| formula | space group | functional | remark | volume [Å³/atom] | observed |
|---|---|---|---|---|---|
| L12 MnZn3 | Pm-3m | r²SCAN+rVV10 | not the ground state | 13.6 | volume = 14.38 Å³/atom (diffraction) |